{"compound": "AlCu", "space_group": "R-3m", "system": "platinum on the copper site (Pt_Cu), 1/16 substitution", "method": "PET-OMat-S (machine-learned potential)", "ΔE_sub [eV]": -1.49}
{"compound": "α-quartz BeF2", "space_group": "P3121", "system": "(0001) surface, 7.0 Å film", "method": "DFT-r2SCAN", "mean distance to the closest neighbouring atom [Å]": 1.488, "separation of the film's two opposite outermost atomic planes [Å]": 6.115, "minimum atomic pair distance r_min [Å]": 1.401}
{"compound": "vacancy-ordered double perovskite K2PtBr6", "space_group": "Fm-3m", "method": "DFT (LDA)", "lattice parameter a [Å]": 9.991, "experiment": "a = 10.38 Å (K2PtCl6 type (J1_1))"}
{"compound": "Pb4HfSnSb2O13", "space_group": "Cm", "method": "DFT-PBEsol", "cell volume per atom [Å3/atom]": 14.3}
{"compound": "α-quartz GeO2", "space_group": "P3121", "system": "B substituting for Ge, 1 in 9", "method": "HSE06@PBE", "theoretical max. energy gap near E_F [eV]": 3.925, "theoretical gap between the highest occupied and lowest unoccupied levels [eV]": 1.010, "total spin moment per cell [μB]": 1, "max. atomic spin moment m_s [μB]": 0.143, "experiment": "undoped GeO2 (hexagonal, quartz type, P3121): band gap 6.6 eV"}
{"compound": "BiSb5Te9", "space_group": "Cm", "method": "r2SCAN+D3(BJ)", "lattice parameter a [Å]": 22.35, "lattice parameter b [Å]": 4.296, "cell parameter along the c axis [Å]": 11.47, "volumetric mass density [g/cm³]": 6.572, "mean distance to the closest neighbouring atom [Å]": 3.031, "∠(a, c) of the conventional cell [deg]": 115.6}
{"compound": "ordered Mg0.5Cd0.5Te(11-20)", "space_group": "R3m", "system": "7.0 Å thick film", "method": "HSE06@PBE", "ionization potential (IP) [eV]": 5.94}
{"compound": "baddeleyite-type titanium dioxide(010)", "system": "7.3 Å thick film", "method": "DFT-PBEsol", "mean distance to the closest neighbouring atom [Å]": 1.835, "separation of the film's two opposite outermost atomic planes [Å]": 6.957, "minimum atomic pair distance r_min [Å]": 1.804}
{"compound": "rhombohedral graphite (C)", "space_group": "R-3m", "system": "sheet, 4 layers", "method": "rev-vdW-DF2", "remark": "doubtful", "WF [eV]": 4.46, "experiment": "C (monolayer graphene, P63/mmc): work function 4.52 eV (monolayer, scanning Kelvin probe force microscopy)"}
{"compound": "LaRu3C2", "space_group": "P6/mmm", "system": "neutral Ru-on-La antisite, 36-atom cell", "method": "DFT-PBE", "average outward displacement of the defect's nearest neighbors [Å]": -0.053, "greatest distance moved by any host atom [Å]": 0.219}
{"compound": "B27 titanium monosilicide", "method": "DFT-PBEsol", "lattice parameter a [Å]": 6.455, "lattice parameter b [Å]": 3.622, "cell parameter along the c axis [Å]": 4.963, "volumetric mass density [g/cm³]": 4.348, "mean distance to the closest neighbouring atom [Å]": 2.468, "minimum atomic pair distance r_min [Å]": 2.391, "experiment": "a = 6.55, b = 3.64, c = 4.99 Å (published cell of synthetic TiSi, on the paper's own axes), density 4.34 g/cm³ (orthorhombic, printed as specific gravity)"}
{"compound": "CaTaFe4", "space_group": "F-43m", "system": "neutral Ca vacancy, 24-atom cell, from the pure elements", "method": "MACE-MPA-0 (machine-learned potential)", "energy of formation [eV]": 0.40}
{"compound": "chalcopyrite silver indium selenide(110)", "space_group": "I-42d", "system": "8.8 Å thick film", "method": "PBEsol+D3(BJ)", "remark": "doubtful: it includes the strain energy of another functional's geometry", "γ_surf [J m⁻²]": 0.55}
{"compound": "A15 Nb3Ge", "space_group": "Pm-3n", "system": "neutral C interstitial, 32-atom cell, Nb-rich", "method": "PET-OMat-S (machine-learned potential)", "energy of formation [eV]": 1.36}
{"compound": "Al2AsP", "space_group": "Pmc21", "method": "DFT-PBEsol", "cell volume per atom [Å3/atom]": 21.6}
{"compound": "TiNb2MoN4", "space_group": "P3m1", "system": "neutral Nb-on-Mo antisite, 32-atom cell", "method": "RPBE", "mean density of states in a window of roughly ±0.4 eV centred on E_F [states/eV per atom]": 0.408}
{"compound": "zinc-blende gallium phosphide", "space_group": "F-43m", "method": "GFN1-xTB (tight binding)", "Voigt–Reuss–Hill shear modulus [GPa]": 36.94, "Hill-averaged Young's modulus [GPa]": 94.07, "elastic stiffness c11 [GPa]": 104.2, "elastic stiffness c12 [GPa]": 51.60, "elastic stiffness c44 [GPa]": 46.40, "ν_VRH": 0.273, "experiment": "shear modulus 56 GPa (polycrystal, 298 K), Young's modulus 139 GPa (polycrystal, 298 K), C11 141.2 GPa (zincblende, single crystal, 300 K, n-type, 1-8e16 cm-3), C12 62.1 GPa (298 K), C44 70.47 GPa (zincblende, single crystal, 300 K, n-type, 1-8e16 cm-3), Poisson's ratio 0.31 (single crystal)"}
{"compound": "Zr2CS MAX phase", "space_group": "P63/mmc", "system": "Sc substituting for Zr, 1 in 16", "method": "DFT-r2SCAN", "lattice parameter a [Å]": 3.426, "cell parameter along the c axis [Å]": 12.19, "average nearest-neighbor distance at the 3-coordinate dopant site [Å]": 2.342, "atomic volume change ΔΩ/Ω_0 [%]": -0.107}
{"compound": "NiPtV(010)", "space_group": "Imm2", "system": "5.5 Å thick film", "method": "DFT-PBE", "γ_surf [J m⁻²]": 2.75}
{"compound": "Pb6SSe5", "space_group": "C2/m", "method": "GFN1-xTB (tight binding)", "bulk modulus B_0 [GPa]": 100}
{"compound": "B1 lead telluride", "system": "bismuth on the lead site (Bi_Pb), 1/16 substitution", "method": "DFT-r2SCAN", "remark": "doubtful: it includes the strain energy of another functional's geometry", "ΔE_sub [eV]": 1.16}
{"compound": "lithium orthotellurate(10-11)", "space_group": "R-3", "system": "15.0 Å thick film", "method": "PET-OMAD-S (machine-learned potential)", "γ_surf [J m⁻²]": 0.54}
{"compound": "STeTi", "system": "chlorine on the tellurium site (Cl_Te) in a sheet, 1/12 substitution", "method": "DFT-PBEsol", "lattice parameter a [Å]": 3.512, "thickness between the outermost atoms [Å]": 3.159, "average nearest-neighbor distance at the 3-coordinate dopant site [Å]": 2.522, "relative change in area per atom [%]": -1.085}
{"compound": "L11 CuNi(11-20)", "space_group": "R-3m", "system": "6.3 Å thick film", "method": "DFT-PBEsol", "γ_surf [J m⁻²]": 2.83}